Simulation summary

- InAl$_{2}$NP$_{2}$ (Imm2, no. 44): LAK effective mass of electrons 0.22 m₀
- In$_{4}$P$_{2}$AsSb (P3m1, no. 156), -1% biaxial strain in the (0001) plane: DFT-PBEsol E$_{strained}$ − E$_{unstrained}$ 2.071 meV/atom, average in-plane normal stress (+ tensile, − compressive) -1.193 GPa
- MgZn3CdTe5 (P1): DFT-PBEsol modulus of rigidity (Hill average) 18.44 GPa, VRH-averaged elastic modulus E 48.69 GPa, highest zone-center phonon frequency of the computed cell 251.7 1/cm, E$_{mix}$ (ref. MgZn$_{4}$Te$_{5}$ and MgCd$_{4}$Te$_{5}$, both I-4) 1.845 meV/atom, isotropic Poisson ratio (VRH) 0.320, v$_{L}$ (polycrystal) 3.608 km s⁻¹
- Lu3CoNi2 (P4/mmm): DFT-HSE06 near-Fermi-level density of states (DOS, window half-width ≈ 0.4 eV) 0.413 states/eV per atom, DOS spin polarization near E$_{F}$ 24.74 %, maximum site-projected spin moment 1.571 μ_B
- Mn$_{2}$CoAl (F-43m, no. 216): DFT-HSE06 computed band gap E$_{g}$ 0.0 eV
- Fe$_{5}$Ru (Cmmm, no. 65): PBEsol+DMFT largest screened d-shell local moment in the paramagnetic phase 2.145 μ_B, largest instantaneous d-shell magnetic moment 2.543 μ_B
- Mn$_{3}$Ni$_{2}$ (P4/mmm, no. 123): DFT-PBEsol (remark: doubtful) lowest zone-center optical phonon frequency (negative if imaginary) 83.46 1/cm
- Sc$_{8}$Zr$_{2}$ZnHg (I4/mmm, no. 139), +2% uniaxial strain along [110]: mBEEF near-Fermi-level density of states (DOS, window half-width ≈ 0.4 eV) 1.277 states/eV per atom
- ZrFe$_{4}$Pd (F-43m, no. 216): vdW-DF-cx computed band gap E$_{g}$ 0.0 eV
- NaRhSSe (R3m, no. 160): LMBJ hole eff. mass (directional harmonic avg.) 1.816 m₀
- In4SnSb (P4mm): MACE-MPA-0 (machine-learned potential) C$_{11}$ 36.78 GPa, C$_{12}$ 29.87 GPa, C$_{13}$ 26.77 GPa, C$_{33}$ 45.92 GPa, C$_{44}$ -1.19 GPa
- Sc$_{2}$Te (P4/nmm, no. 129): DFT-r2SCAN (remark: doubtful: it relaxed to a cell whose proportions differ from the given one's by over 8%) C$_{33}$ 21.96 GPa, C$_{44}$ 25.08 GPa, isotropic Poisson ratio (VRH) 0.180, v$_{L}$ (polycrystal) 3.888 km s⁻¹, transverse elastic wave velocity in the polycrystal 2.429 km s⁻¹, Debye temperature from elastic constants 266.5 K
- S (Cmcm): rVV10 volume 24 A^3/atom [lab value: S (Fddd): volume = 26.15 Å³/atom (293 K, diffraction)]
- YAgO$_{2}$ (P6$_{3}$/mmc, no. 194): DFT-PBEsol volume 16 A^3/atom
- WMo$_{2}$ (P4/mmm, no. 123), on the lattice of TaMo2: DFT-PBEsol near-Fermi-level density of states (DOS, window half-width ≈ 0.2 eV) 0.551 states/eV per atom, ħω_p (directional average) 7.589 eV, ω$_{p}$ (basal plane) 7.599 eV, Drude plasma frequency for light polarized along c 7.568 eV, mean ρ$_{0}$ × λ over crystal directions 7.051 10⁻¹⁶ Ω m², basal-plane ρλ 7.120 10⁻¹⁶ Ω m²
- Ba$_{3}$SrTaNbS$_{9}$ (P3m1, no. 156): DFT-PBEsol effective mass of electrons 0.30 m₀